Simulation summary

Al$_2$CO (R$\bar{3}$m) ((10$\bar{1}$0) in-plane biaxial strain of +2.25%) was studied in PET-OMat-S (machine-learned potential), where its directionally averaged lattice thermal conductivity κ$_L$ at 300 K equals 7.065 W m-1 K-1, its κ$_L$ (⊥ c, 300 K) equals 7.762 W m-1 K-1, its lattice thermal conductivity in the c direction at 300 K equals 5.671 W m-1 K-1 and its average lattice thermal conductivity of the isotopically pure crystal at 300 K equals 7.071 W m-1 K-1.

MoTa$_5$ (Cmmm) was studied in PBEsol, where its V/N equals 17.2 Å^3/atom.

AlNi$_3$Ti$_2$ (P4/mmm) was studied in PBEsol+SOC, where its mean density of states in a window of roughly ±0.2 eV centred on E$_F$ equals 1.076 states/eV per atom.

Within r2SCAN, PtS (P4$_2$/mmc) (pressurized to 6 GPa) is found to have a volumetric strain of -3.983 %.

As measured, WS2 (P63/mmc) has a highest zone-centre phonon of 438 cm⁻¹ (at 300 K, by infrared reflectance, on a pressed pellet). Within rev-vdW-DF2, 2H-WS2 (P63/mmc) (+1% biaxial strain in the (0001) plane) (remark: without LO-TO splitting) is found to have a maximum zone-center phonon frequency (no LO-TO splitting) of 426 cm⁻¹.

Within revTPSS, NbTaSnS$_4$O$_2$ (Cm) (remark: doubtful: it includes the strain energy of another functional's geometry) is found to have an alloy formation enthalpy from the Cm parent compounds SnTaNbO$_6$ and SnTaNbS$_6$ of -44.42 meV per atom.

NbTaSr$_2$O$_7$ (Cm) (-4.5% biaxial (001) strain at constant perpendicular cell length) was studied in B1WC, where its calculated E$_{gap}$ equals 5.75 eV.

Cu$_4$AuCa (F$\bar{4}$3m) was studied in PBEsol, where its room-temperature resistivity equals 11.8 μΩ·cm.

Cs$_2$RbP (Fm$\bar{3}$m) was studied in r2SCAN, where its V/N equals 39.9 Å^3/atom.

CuAuNa$_2$Te$_2$ (P$\bar{6}$m2) was studied in LDA (remark: doubtful: it includes the strain energy of another functional's geometry), where its formation enthalpy equals -0.44 eV per atom.

Within HISS, Ni$_3$Nb$_2$Mg (P4/mmm) is found to have a mean density of states in a window of roughly ±0.2 eV centred on E$_F$ of 0.445 states/eV per atom.

Within rMS-RPBEl, Al$_2$ZnW (I$\bar{4}$m2) (pressurized to 10 GPa) is found to have a mean density of states in a window of roughly ±0.2 eV centred on E$_F$ of 0.126 states/eV per atom.

AgPd$_2$S$_3$ (P$\bar{3}$m1) was studied in r2SCAN, where its formation enthalpy equals -0.34 eV per atom.

Within PET-MAD-S 1.6 (machine-learned potential), AgCuMo$_5$Ti (Pmm2) is found to have a shear modulus (VRH average) of 96.22 GPa, a VRH Young's modulus of 247.5 GPa, a Voigt-Reuss-Hill Poisson ratio ν$_{VRH}$ of 0.286, an isotropic aggregate V$_P$ of 5.783 km/s, a speed of sound (shear waves, polycrystal) of 3.165 km/s and a θ$_D$^el of 425.0 K.

Within optB88-vdW, Zr2MoN (Immm) (remark: doubtful: it includes the strain energy of another functional's geometry) is found to have a formation enthalpy of -0.74 eV per atom.

AlGaMgSeS$_2$Te (P1) was studied in N12, where its average electron effective mass equals 0.28 mₑ.